DFT results

- Y2ScInN4 in P4/mmm, no. 123, -1.5% equibiaxial strain in (001): HSE atomic volume 13.1 Å3/atom
- tetradymite-type Bi2Te2Se in R-3m: GFN1-xTB (tight binding) atomic volume 28.4 Å3/atom
- SrPdO3 in C2/m, no. 12, +1% equibiaxial strain in (010): r²SCAN atomic volume 13.8 Å3/atom
- Be2Hg4Te5Se in Cm, no. 8: HSE atomic volume 29.1 Å3/atom
- TiN in P-6m2: PET-OMat-S (machine-learned potential) atomic volume 9.9 Å3/atom; vs observed: TiN (Fm-3m): volume = 9.51 Å³/atom (diffraction)
- Sr2SiGeO6 in P21, no. 4: GGA-PBEsol atomic volume 14.4 Å3/atom
- MgZnAsI in R-3m, no. 166: HSE06+D3 atomic volume 24.7 Å3/atom
- Ag2LuGaSe4 in I-4, no. 82: HSE atomic volume 27.5 Å3/atom
- InGa7Se6S2 in P3m1, no. 156: r2SCAN+D3(BJ) atomic volume 24.3 Å3/atom
- Y2ScAl6 in P6/mmm: LAK atomic volume 20.3 Å3/atom
- Ni9CuAg2 in C2/m, no. 12: EAM (force field) atomic volume 12.2 Å3/atom
- CuAu3F8 in C2/m, no. 12: HSE06+D3(BJ) atomic volume 14.7 Å3/atom
- ordered Cd0.75Zn0.25O in P-43m, no. 215: PET-MAD-S 1.6 (machine-learned potential) atomic volume 15.0 Å3/atom
- tantalum trialuminide (TaAl3) in Pm-3m, no. 221: GGA-PBEsol atomic volume 15.6 Å3/atom; vs observed: TaAl3 (I4/mmm): volume = 15.75 Å³/atom (293 K, diffraction)
- Zr2TaNbGe2 in Immm: r²SCAN atomic volume 18.6 Å3/atom
- Al2B in P-3m1: GGA-PBEsol atomic volume 12.7 Å3/atom